{"formula": "NaCl-type sodium hydride", "xc": "rev-vdW-DF2", "cell volume per atom [Å³ per atom]": 14, "measured": "volume 14.53 Å³/atom (diffraction)"}
{"formula": "PbSiGe2", "sg": "P-4m2", "case": "P-4m2 order", "xc": "DFT-PBEsol", "mean density of states in a window of roughly ±0.4 eV centred on EF [states/eV per atom]": 0.138}
{"formula": "MnCdTe2", "sg": "P3m1", "case": "under 1.5 GPa", "xc": "DFT-PBEsol", "maximum site-projected spin moment [Bohr magnetons]": 4.134}
{"formula": "Ti2YLaO6", "sg": "P4/mmm", "xc": "DFT-PBE", "density [g/cm³]": 5.788, "mean distance to the closest neighbouring atom [angstrom]": 2.119, "unit-cell parameter a [angstrom]": 5.548, "c-axis length [angstrom]": 3.910, "mean Ti-site bond distance (CN = 6) [angstrom]": 1.960}
{"formula": "W2GeSiO8", "sg": "Pmmm", "xc": "DFT-PBE", "computed band gap Eg [eV]": 0.0}
{"formula": "Cr4AlCuS8", "sg": "F-43m", "case": "under 6 GPa", "xc": "DFT-PBEsol", "maximum site-projected spin moment [Bohr magnetons]": 3.227, "measured": "Cr4AlCuS8 (F-43m) at ambient pressure: ordered moment 2.2 μB (for Cr, 2 K, powder neutron diffraction)"}
{"formula": "AuCu2", "sg": "Fm-3m", "xc": "MACE-MPA-0 (machine-learned potential)", "cell volume per atom [Å³ per atom]": 18}
{"formula": "Sn2CuAg5", "sg": "Pm", "xc": "DFT-PBEsol", "unit-cell parameter a [angstrom]": 5.047, "unit-cell edge length b [angstrom]": 4.705, "c-axis length [angstrom]": 5.893, "density [g/cm³]": 9.972, "mean distance to the closest neighbouring atom [angstrom]": 2.849, "conventional unit cell angle β [deg]": 90.34}
{"formula": "Ta2SrPbO6", "sg": "P4/mmm", "xc": "DFT-PBEsol", "lowest Γ-point phonon frequency excluding acoustic modes (imaginary reported as negative) [cm⁻¹]": 30.45}
{"formula": "PbSb2O6-type calcium metaantimonate", "sg": "P-31m", "case": "+2.25% strain along the [1-100] axis, no transverse cell relaxation", "xc": "HSE06@PBE", "computed band gap Eg [eV]": 4.4, "measured": "unstrained CaSb2O6 (layered structure, P-31m): band gap 3.6 eV"}
{"formula": "SnZrCa2O6", "sg": "Amm2", "xc": "DFT-PBE", "remark": "doubtful", "hole effective mass (harmonic mean over directions) [m_0]": 1.652}
{"formula": "WS2 (tungsten disulfide)", "case": "atomically thin sheet", "xc": "rSCAN", "IP [eV]": 6.0}
{"formula": "CoMnNbSc", "sg": "P4mm", "case": "keeping the ScVMnCo lattice", "xc": "DFT (LDA)", "average electron speed at the Fermi level [10⁵ m/s]": 2.818}
{"formula": "SnOsSe", "sg": "Pmn21", "xc": "DFT-PBEsol", "hole effective mass (harmonic mean over directions) [m_0]": 1.013, "Hill-averaged shear modulus GH [GPa]": 89.08, "E_Hill [GPa]": 220.8, "ν_VRH": 0.239, "polycrystalline longitudinal elastic wave velocity vl [km s⁻¹]": 4.845}
{"formula": "LiIn3", "sg": "P63/mmc", "xc": "PET-OMat-S (machine-learned potential)", "cell volume per atom [Å³ per atom]": 24}
{"formula": "CuLiFBr", "sg": "R3m", "xc": "DFT-PBE", "computed band gap Eg [eV]": 0.8}
{"formula": "InCuSSe", "sg": "Pmm2", "case": "uniaxially strained by -2.25% along [100]", "xc": "DFT-PBEsol", "cell volume per atom [Å³ per atom]": 22}
{"formula": "HfSSe", "sg": "P3m1", "xc": "DFT (LDA)", "cell volume per atom [Å³ per atom]": 22}
{"formula": "NiBa2OF5", "sg": "C2/c", "xc": "DFT-r2SCAN", "net magnetization [μB per atom]": 0.1}
{"formula": "Al2YLaO6", "sg": "R32", "case": "+2% strain along the [0001] axis, no transverse cell relaxation", "xc": "DFT-r2SCAN", "mean distance to the closest neighbouring atom [angstrom]": 1.998, "minimum first-shell distance around Al [angstrom]": 1.900, "longest Al bond length in the first coordination shell [angstrom]": 1.923}
{"formula": "Fe2Se3O9", "sg": "P63/m", "case": "uniaxially strained by -1.5% along [0001]", "xc": "DFT-PBEsol", "remark": "not the ground state", "maximum site-projected spin moment [Bohr magnetons]": 3.928, "elastic strain energy [meV/atom]": 1.141, "axial stress under uniaxial loading (tensile positive) [GPa]": -1.370}
{"formula": "W2Mo", "sg": "I4/mmm", "case": "keeping the NbW2 lattice", "xc": "DFT-PBE", "mean density of states in a window of roughly ±0.2 eV centred on EF [states/eV per atom]": 0.528, "average electron speed at the Fermi level [10⁵ m/s]": 7.000}
{"formula": "Ti2YKO6", "sg": "Amm2", "case": "keeping the KYHf2O6 lattice", "xc": "LAK", "conduction-band effective mass [m_0]": 3.05}
{"formula": "CsCuCl2", "sg": "Cmcm", "xc": "DFT-PBEsol", "remark": "without LO-TO splitting", "top zone-centre optical mode [cm⁻¹]": 268}
{"formula": "FeCoB2", "sg": "Amm2", "case": "+4.5% shear strain between [001] and [100]", "xc": "revPBE", "mean density of states in a window of roughly ±0.2 eV centred on EF [states/eV per atom]": 0.611, "average electron speed at the Fermi level [10⁵ m/s]": 2.136, "DOS spin polarization near EF [%]": -33.19, "maximum site-projected spin moment [Bohr magnetons]": 1.032}
{"formula": "Cd4SSe2Te", "sg": "P4mm", "xc": "optB88-vdW", "cell volume per atom [Å³ per atom]": 25}
{"formula": "ScTlS2", "sg": "P63/mmc", "case": "+1.2% biaxial strain in the (10-10) plane", "xc": "DFT-PBE", "remark": "without LO-TO splitting", "top zone-centre optical mode [cm⁻¹]": 346}
{"formula": "PtIr", "sg": "R-3m", "xc": "DFT (LDA)", "cell volume per atom [Å³ per atom]": 14}
{"formula": "PdP2 (palladium diphosphide)", "sg": "C2/c", "case": "(001) plane strained biaxially by +1.5%, remaining dimensions unchanged", "xc": "DFT-PBEsol", "remark": "without LO-TO splitting", "top zone-centre optical mode [cm⁻¹]": 440}
{"formula": "InGaPSb", "sg": "R3m", "xc": "PBE+D3(BJ)", "mean density of states in a window of roughly ±0.2 eV centred on EF [states/eV per atom]": 0.146}
{"formula": "In2Mn3Re3C2", "sg": "P-4m2", "case": "(001)-plane biaxial strain: -3%", "xc": "DFT-PBE", "remark": "not the ground state", "net magnetization [μB per atom]": 0.6}
{"formula": "In2Ga3N5", "sg": "R-3m", "xc": "DFT-r2SCAN", "formation enthalpy [eV/atom]": 0.0}